{"formula": "In₃GaN₃Sb", "sg": "P3m1", "case": "+1% uniaxial deformation along [0001]", "xc": "DFT-HSE06", "calculated bandgap energy [eV]": 0.00}
{"formula": "Li₇Mn₅O₁₂", "sg": "P2/m", "xc": "optB86b-vdW", "calculated bandgap energy [eV]": 0.00}
{"formula": "Fe5Al3", "sg": "Cmmm", "xc": "PET-OMat-S (machine-learned potential)", "ΔEf [eV atom⁻¹]": -0.25}
{"formula": "Ba₃GeO₅", "sg": "P4̄3m", "xc": "DFT-r2SCAN", "calculated minimum direct band gap [eV]": 2.877}
{"formula": "Li2SnGeS4", "sg": "Cm", "xc": "DFT-PBEsol", "ΔEf [eV atom⁻¹]": -0.80}
{"formula": "SiSn", "sg": "F-43m", "xc": "SCAN0", "mean atomic volume [A^3/atom]": 26.6}
{"formula": "K₂FeSe₂O₆", "sg": "R3̄m", "xc": "DFT-r2SCAN", "mean atomic volume [A^3/atom]": 15.0}
{"formula": "CaMg", "sg": "Pnma", "xc": "DFT-HSE06", "calculated bandgap energy [eV]": 0.00}
{"formula": "Rb₂K₂AgAuP₂", "sg": "Pm", "case": "under biaxial strain of +1.5% in the (010) plane", "xc": "DFT-HSE06", "calculated bandgap energy [eV]": 1.71}
{"formula": "UPd₂Al₃", "sg": "P6/mmm", "xc": "DFT-PBEsol", "remark": "not the ground state", "magnetic moment [Bohr magnetons per atom]": 0.35}
{"formula": "Zn2CrAl3O8", "sg": "R-3m", "xc": "rigid-ion Morse (force field)", "elastic tensor component C44 [GPa]": 75.19, "ν_VRH": 0.326, "longitudinal acoustic velocity (polycrystalline average) [km s⁻¹]": 8.291, "shear sound speed (polycrystalline) [km s⁻¹]": 4.216, "θD from the mean sound velocity [K]": 661.8}
{"formula": "Ba₂Mn₃O₅", "sg": "Immm", "xc": "SevenNet-0 (machine-learned potential)", "bulk modulus B0 [GPa]": 79}
{"formula": "SnSi₅Ge₆", "sg": "P3m1", "xc": "PET-OMat-S (machine-learned potential)", "Hill-averaged shear modulus GH [GPa]": 44.17, "Young's modulus E in the Hill approximation [GPa]": 108.1, "elastic tensor component C11 [GPa]": 124.8, "elastic tensor component C12 [GPa]": 38.90, "elastic tensor component C13 [GPa]": 26.72, "elastic tensor component C33 [GPa]": 152.3}
{"formula": "C₇H₈N₂O₂", "sg": "Cc", "xc": "HSE06+D3", "calculated minimum direct band gap [eV]": 2.762, "mh* (harmonic average over directions) [m0]": 2.640, "measured": "optical gap = 2.49 eV (powder, diffuse reflectance)"}
{"formula": "Hg₄Se₃S", "sg": "Cc", "xc": "DFT (LDA)", "remark": "doubtful", "mh* (harmonic average over directions) [m0]": 0.715}
{"formula": "LuInCl₆", "sg": "C2/c", "xc": "MACE-MPA-0+D3(BJ) (machine-learned potential)", "Hill-averaged shear modulus GH [GPa]": 7.31, "Young's modulus E in the Hill approximation [GPa]": 17.99, "ν_VRH": 0.230}